Simulation summary

formula, symmetry, system, method, volume [Å³/atom], experimental value
L12 Fe3Ge, -, biaxially strained by +2% in the (001) plane, r²SCAN, 12.4, unstrained Fe3Ge (P63/mmc): volume = 12.21 Å³/atom (diffraction)
Ir4Fe, "C2/m, no. 12", biaxially strained by -3% in the (001) plane, GGA-PBEsol, 13.0, -